DFT results

In the lab, ScNi5 (P6/mmm) shows a volume of 12.34 Å³/atom (diffraction). r2SCAN predicts that ScNi5 (space group F-43m, #216) has an atomic volume of 12.0 Å³ per atom.
HSE06+D3(BJ) predicts that HfSe3 (space group P21/m) (-0.75% uniaxial strain along [010]) has an atomic volume of 22.2 Å³ per atom.